First-principles data

compound & symmetry & system & theory & remark & result & lab value \\
\hline
CaAl$_4$As$_4$Se & #160 & - & GW (G0W0 from r2SCAN) & - & theoretical E$_g$ (direct) 2.209 eV & - \\
Mg$_4$CuGa & #97 & -3% biaxial strain in the (100) plane & HSE03 & - & theoretical bandgap 0.00 eV & - \\
zinc(II) selenide & - & +4.5% uniaxial strain along [110] & PET-OMat-S+D3(BJ) (machine-learned potential) & - & V/N 23.0 A^3/atom & unstrained ZnSe (F-43m): volume 22.55 Å³/atom (diffraction) \\
In$_2$GaAlSb$_2$As$_2$ & #1 & - & HSE06 & - & V/N 28.6 A^3/atom & - \\
MgPt5P & P4/mmm & - & r2SCAN & - & phonon-limited basal-plane resistivity at 300 K 14.81 μΩ-cm; 300 K lattice-scattering resistivity along c 15.01 μΩ-cm; electron-phonon coupling constant λ 0.257; electron MFP at 300 K 12.55 nm & - \\
Ca$_2$Rh$_3$Co & #166 & - & vdW-DF-cx & doubtful: it includes the strain energy of another functional's geometry & formation energy -0.28 eV per atom & - \\
ordered Mg$_{0.5}$Zn$_{0.5}$Se & #166 & - & PBEsol & - & lowest ω$_{opt}$(Γ) (< 0 if imaginary) 56.88 cm⁻¹ & - \\
NaGaGeS$_4$ & #82 & - & SCAN & - & formation energy -0.81 eV per atom & - \\
V5Ge & Cmmm & - & OFR2 & - & D(E) averaged from about 0.4 eV below to about 0.4 eV above E$_F$ 0.983 states/eV per atom & - \\
Mg2Sc6C & Fm-3m & - & LDA & - & V/N 20.4 A^3/atom & - \\
LuNiAs & #194 & - & SevenNet-0 (machine-learned potential) & - & V/N 17.5 A^3/atom & - \\
Ba$_2$SrAg & #123 & - & HSE12s & - & theoretical bandgap 0.00 eV & - \\
AcLaTl$_2$SeS$_3$ & #6 & - & SG4 & - & formation energy -1.41 eV per atom & - \\
CaMgSb & #139 & - & r2SCAN & - & second-order elastic constant C$_{33}$ 99.41 GPa; second-order elastic constant C$_{44}$ 26.96 GPa; Poisson's ratio (Hill) 0.218; aggregate compressional wave velocity V$_P$ 4.824 km s⁻¹; polycrystalline transverse sound velocity 2.898 km s⁻¹; Debye temperature Θ$_D$ from the average sound velocity 319.0 K & - \\
FeMoAl & P-3m1 & - & PBEsol & not the ground state & formation energy -0.09 eV per atom & - \\
WMn2Ga & Fm-3m & - & r2SCAN & - & a 6.097 Å; ρ$_{calc}$ 10.65 g/cm³; mean nearest-neighbor separation 2.640 Å & - \\